When H$_{21}$Li$_{21}$Pd$_{16}$ (I4/mmm, #139) is calculated with r²SCAN, the bulk modulus K is 61 GPa. We ran r²SCAN on Ga$_{16}$Pt$_{7}$Zr$_{6}$ (Fm$\bar{3}$m, #225) and found that its ΔH$_{f}$ is -0.66 eV per atom. We ran r²SCAN on Rb2Ti2O5 (C2/m) and found that its density is 3.34 g/cm3 and its cohesive energy of the solid is 5.66 eV per atom. We ran BEEF-vdW, on RPBE's structures on the (001) surface of Ti3NbGaGe7 (Imm2) and found that its BEEF-vdW hydrogen adsorption energy E$_{ads}$ is 0.08 eV, its BEEF-vdW nitrogen adsorption energy E$_{ads}$ is 0.08 eV and its E$_{ads}$(H) − E$_{ads}$(N) (BEEF-vdW) is 0.00 eV. We ran r2SCAN+rVV10 on Al$_{2}$Cs$_{3}$F$_{6}$H$_{3}$ (P6$_{3}$/mmc, #194) and found that its net magnetization is 0.00 μB per atom. We ran r²SCAN on As$_{3}$BiO$_{6}$ (P$\bar{1}$, #2) and found that its bulk modulus K is 20 GPa. We ran PBEsol on MnCo (P4/mmm) and found that its ΔH$_{f}$ is -0.07 eV per atom. We ran r²SCAN on a neutral oxygen vacancy (VO) in Ag$_{3}$CdO$_{4}$ (P$\bar{4}$3n, #218) (O-rich conditions) and found that its defect formation energy is 0.96 eV. When Au$_{3}$Ba$_{10}$I$_{17}$ (P2$_{1}$/m, #11) is calculated with r2SCAN+rVV10, the shear modulus of elasticity is 11 GPa and the modulus of elasticity is 28 GPa. We ran r²SCAN on a (110)-oriented AlGeLiO$_{4}$ surface (P4$_{1}$22, #91) and found that its E$_{surf}$ is 1.31 J/m^2. When Mg4HfPd4Al (Cmmm) is calculated with r²SCAN, the density is 7.15 g/cm3, the energy above the convex hull of competing phases is 32 meV per atom, the cohesive energy of the solid is 3.98 eV per atom and the density of states at the Fermi level is 0.39 per eV per atom. We ran learned potential, on a structure that it relaxed and DFT didn't on a (210)-oriented Ag$_{2}$Cd$_{8}$InLa surface (I4$_{1}$/amd, #141) (slab: large) and found that its MLIP adsorption energy of H (MLIP-relaxed structure, no DFT relaxation) is -0.03 eV. When Mg3As2 (Ia-3) is calculated with a learned potential, on slabs that it relaxed and DFT didn't, the weighted surface energy ⟨γ⟩ from the Wulff construction (slabs optimised with an ML potential, not with DFT) is 0.67 J/m^2, the area fraction of the dominant facet family in the Wulff shape (MLIP-relaxed slabs, no DFT relaxation) is 98 %, the equilibrium morphology flatness from MLFF-optimised slabs without DFT re-optimisation is 1, the elongation of the Wulff polyhedron based on surface slabs relaxed by a machine-learned force field instead of DFT is 1 and the Wulff particle sphericity Ψ (surface slabs relaxed by a machine-learning force field, not DFT) is 0.86. We ran r2SCAN+rVV10 on CdGa$_{4}$ (I4/m, #87) and found that its net magnetization is 0.00 μB per atom. We ran r²SCAN on Ni8Cu3ZnGa2Ge5 (Amm2) and found that its volume per atom is 13.1 A^3/atom. When niobia (I$\bar{4}$m2, #119) is calculated with r²SCAN, the volume per atom is 13.9 A^3/atom. As measured, Nb2O5 (C2/c) has a volume of 11.91 Å³/atom (diffraction). When the (100) surface of zircon-type ScAsO4 (I41/amd) is calculated with r²SCAN, the E$_{surf}$ is 0.69 J/m^2. When MgPb$_{3}$S$_{4}$ (R$\bar{3}$m, #166) is calculated with r²SCAN, the high-frequency dielectric constant ε$_{∞}$ (r2SCAN) is 10.60. We ran optB86b-vdW on Cu4Zn (I4/mmm) and found that its net magnetization is 0.00 μB per atom. We ran r²SCAN on Hf$_{4}$La$_{3}$O$_{24}$RbSb$_{2}$Te$_{2}$ (P1, #1) and found that its percentage area of the main crystallographic form in the equilibrium habit is 21 %. We ran r²SCAN on BiCLa$_{3}$ (Pnma, #62) (face: (0 1 1)) and found that its area fraction of {011} facets in the Wulff shape is 8 %. When a (10$\bar{1}$7)-oriented In$_{3}$KO$_{12}$Ta$_{3}$W surface (R$\bar{3}$m, #166) is calculated with r²SCAN (remark: perhaps lowered by a distortion), the E$_{surf}$ is 0.86 J/m^2. We ran r²SCAN on N$_{3}$SbTh$_{3}$ (C2/m, #12) and found that its ΔH$_{f}$ is -1.82 eV per atom. We ran r²SCAN on the (001) surface of MnFeCo (P21/m) and found that its electron work function is 3.95 eV.